DFT results

We ran rev-vdW-DF2 on a 2D slab of ordered Hf₀.₇₅Zr₀.₂₅S₁.₂₅Se₀.₇₅ in Pm, no. 6 (1 ML) and found that its calculated band gap E_g is 0.79 eV. We ran PBE on the neutral titanium vacancy (V(Ti)) (site 1 of 3) in TaTi₃Si₂Ge₂ in Pmmm, no. 47 (32-site supercell, all Δμ = 0 relative to the elemental phases) and found that its E_f is 1.59 eV. Experimentally, GaN (P63mc) has a formation enthalpy of -100 kJ/mol. We ran PBE on wurtzite GaN in P6₃mc, no. 186 (remark: doubtful: it includes the strain energy of another functional's geometry) and found that its ΔH_f is -0.58 eV/atom. We ran r2SCAN on the (100) TiNiSi₂ surface in Pmn2₁, no. 31 (film 5.7 angstroms in thickness) and found that its DOS within ~0.2 eV of E_F is 0.690 states/eV per atom. We ran vdW-DF-cx on the (112̄0) ZrTiCS surface in R3m, no. 160 (film 5.0 angstroms in thickness) and found that its work function Φ is 3.38 eV. We ran PBEsol on the (010) surface of CdHgZnTe3 in Imm2 (4.5 Å film) and found that its calculated band gap E_g is 1.60 eV. We ran PBE on the (010) Pb₂SnS₃ surface in P2₁/m, no. 11 (film 8.4 angstroms in thickness) and found that its average distance from each atom to its closest neighbor is 2.700 Å, its vertical distance between the film's topmost and bottommost nuclei is 6.508 Å and its minimum distance between any two atoms is 2.644 Å. When the (11-20) surface of Al2NP in P3m1 (10.5 Å film) is calculated with r2SCAN, the ionization potential (IP) is 5.17 eV.